DFT results

orthorhombic Sr3Al2Sn2 (Immm); r2SCAN; volume 31.9 Å^3/atom [expt.: volume = 31.21 Å³/atom (diffraction)]
Cr4F11 (C2/c); r²SCAN+U; volume 13.5 Å^3/atom
HPO3 (C2221); r²SCAN+D4; magnetic moment per atom 0.00 μB per atom
rhombohedral CeZnPN (R-3m); HSE06; calculated E_gap 1.21 eV
orthorhombic TiB4 (Immm); PBE; ρ 3.52 g/cm3; decomposition energy (negative if stable) 403 meV/atom; atomization energy per atom 6.29 eV/atom; DOS at the Fermi level 0.24 per eV per atom
monoclinic CsCaPS4 (P21); PBE; formation energy per atom -1.18 eV/atom
rhombohedral LiMg (R-3m); r2SCAN; ρ 1.26 g/cm3; decomposition energy (negative if stable) -9 meV/atom; atomization energy per atom 1.69 eV/atom; DOS at the Fermi level 0.38 per eV per atom
hexagonal NaSrSb (P63/mmc); r2SCAN; formation energy per atom -0.97 eV/atom
orthorhombic (H3O)F (Pnma); r²SCAN+rVV10; volume 7.2 Å^3/atom [expt.: volume = 8.03 Å³/atom (diffraction)]
Li5CdSnBi (R3m); PBE; formation energy per atom -0.42 eV/atom
FeNi (I41/amd); r2SCAN; volume 11.3 Å^3/atom [expt.: FeNi (P4/mmm): volume = 11.49 Å³/atom (diffraction)]
monoclinic CsBe3SeI5 (C2); r²SCAN+rVV10; formation energy per atom -0.92 eV/atom
orthorhombic LaZnGa (Pnma); LDA; ρ 7.28 g/cm3; DOS at the Fermi level 0.37 per eV per atom
monoclinic Mn3O4(OH)2 (Cm); r²SCAN+U; formation energy per atom -1.72 eV/atom
EuIrSnGe (Cmc21); r2SCAN; volume 21.8 Å^3/atom
KTcAs (P4/nmm); r2SCAN; volume 29.1 Å^3/atom
trigonal CsPbLuF6 (P3m1); r2SCAN; formation energy per atom -3.39 eV/atom
monoclinic NiFeO(AsO4) (C2/m); r²SCAN+U; volume 12.7 Å^3/atom
GaNbBr6 (R-3); r²SCAN+rVV10; formation energy per atom -0.86 eV/atom
orthorhombic calcium hafnate (Pnma); HSE06; calculated E_gap 4.52 eV
PdPb5Bi4 (I-4); r2SCAN; magnetic moment per atom 0.00 μB per atom
cubic DyRh3C (Pm-3m); r2SCAN; formation energy per atom -0.58 eV/atom
tetragonal U2Pd2Sn (P4/mbm); r2SCAN; formation energy per atom -0.51 eV/atom
tetragonal CdMn4O5 (I4/m); r²SCAN+U; ρ 6.00 g/cm3; decomposition energy (negative if stable) 19 meV/atom
PtS2Br6 (P-1); r²SCAN+rVV10; E_latt 173.1 kJ/mol
ZrNbI5 (P1); r²SCAN+D4 (remark: the crystal is unstable); decomposition energy for loss of solid I 0.74 eV per I atom
orthorhombic Sr3BrClF4 (Cmmm); PBE; magnetic moment per atom 0.00 μB per atom
tetragonal W2Ni6Be3 (I4/mmm); r2SCAN; formation energy per atom -0.22 eV/atom
orthorhombic KAgHgSe2 (Cmc21); r²SCAN+rVV10; volume 27.5 Å^3/atom
Ag3I2Br (I4/mmm); r²SCAN+rVV10; magnetic moment per atom 0.00 μB per atom
tetragonal CuGaCl4 (I-4); PBE; volume 28.9 Å^3/atom [expt.: CuGaCl4 (P-42c): volume = 24.90 Å³/atom (288 K, diffraction)]
rhombohedral PbMgGe2O6 (R-3); HSE06; calculated lowest direct bandgap 4.79 eV